## GeSi5 [No. 44], at p = 4 GPa
Tersoff (force field) results
volume: 19.6 Å³ per atom

## GeO4Sn [No. 65]
rigid-ion Morse (force field) results
volume: 10.6 Å³ per atom

## Cd-Y-Ag compound CdY2Ag [No. 123], ε_biax = -2.4% in the (001) plane
DFT (PBEsol) results
volume: 23.8 Å³ per atom

## KYS2 (potassium yttrium sulfide) [No. 160]
DFT (PBEsol) results
volume: 25.3 Å³ per atom
experiment: KYS2 (R-3m): volume = 25.54 Å³/atom (293 K, diffraction)

## 1T-PdTe2
BEEF-vdW results
volume: 26.2 Å³ per atom
experiment: volume = 23.90 Å³/atom (113 K, diffraction)

## MgCdSSe [P3m1]
r2SCAN meta-GGA results
volume: 25.7 Å³ per atom

## BaTiPb2O6 (barium titanium lead oxide) [No. 99]
BLYP results
volume: 16.5 Å³ per atom

## CN5Y4Zr2 [No. 12]
DFT (PBEsol) results
volume: 13.6 Å³ per atom

## AsGa2InP2 [No. 119], at p = 1.5 GPa
DFT (PBEsol) results
volume: 22.2 Å³ per atom

## Pb2S3 (lead sulfide) [No. 12]
r²SCAN+rVV10 results
volume: 26.9 Å³ per atom

## Pt-Ru compound PtRu [No. 166]
HSE06 hybrid DFT results
volume: 14.1 Å³ per atom

## Cu-Zn compound Cu3Zn [No. 139]
r2SCAN meta-GGA results
volume: 11.9 Å³ per atom

## Y2AlInO6 (yttrium aluminum indium oxide) [No. 8]
r2SCAN meta-GGA results
volume: 12.8 Å³ per atom

## ferroelectric LiNbO3 [R3c], +1% biaxial strain in the (0001) plane
r2SCAN meta-GGA results
volume: 10.7 Å³ per atom
experiment: unstrained LiNbO3 (R3c): volume = 10.62 Å³/atom (293 K, diffraction)

## BaMnSb (barium manganese antimonide) [No. 129]
HSE06 hybrid DFT results
remark: not the ground state
volume: 30.7 Å³ per atom

## Cs2Li2OIBr [I4mm]
r2SCAN meta-GGA results
volume: 29.2 Å³ per atom

## Zr-Pd compound ZrPd8 [No. 139]
PET-OMat-S (machine-learned potential) results
volume: 15.8 Å³ per atom

## Li2AuH5 [I4mm]
PET-OMat-S (machine-learned potential) results
volume: 9.8 Å³ per atom

## AsGa2Sb [No. 156], at p = 6 GPa
r²SCAN+rVV10 results
volume: 23.5 Å³ per atom

## BaMgZnAl [F-43m], at 1.5 GPa
r²SCAN+D4 results
volume: 24.8 Å³ per atom

## SnGe (tin germanide) [No. 156], ε_biax = -0.75% in the (11-20) plane
GFN1-xTB (tight binding) results
volume: 28.1 Å³ per atom

## As2GeSn [No. 122]
r2SCAN meta-GGA results
remark: doubtful: it relaxed to a cell whose proportions differ from the given one's by over 8%
volume: 25.6 Å³ per atom

## rhombohedral InSe, -1.5% [1-100] uniaxial strain
r²SCAN+D3(BJ) results
volume: 29.4 Å³ per atom

## KMgZnBO3Br2 [R3]
DFT (PBEsol) results
volume: 22.6 Å³ per atom

## 3R-MoSSe [No. 160]
PET-OMat-S+D3(BJ) (machine-learned potential) results
volume: 18.5 Å³ per atom

## Pt-Pd-Li-Cu compound Pt4Pd6LiCu [No. 139]
BEEF-vdW results
volume: 15.2 Å³ per atom

## Hf6Mn3Ni2Ir [Immm]
MACE-MPA-0 (machine-learned potential) results
volume: 16.2 Å³ per atom

## Ba2SSe2Te [No. 1]
mBEEF results
volume: 35.5 Å³ per atom

## Sc-Ir-In-Al compound Sc3IrIn2Al3 [No. 189]
DFT (PBEsol) results
volume: 19.1 Å³ per atom

## Cl5Cs2OTa [No. 107]
TM results
volume: 28.6 Å³ per atom

## Ca2PdPtH8 (calcium palladium platinum hydride) [No. 12]
SCAN+rVV10 results
volume: 10.5 Å³ per atom

## Ca2Rh3As (calcium rhodium arsenide) [No. 166]
SevenNet-l3i5 (machine-learned potential) results
volume: 18.2 Å³ per atom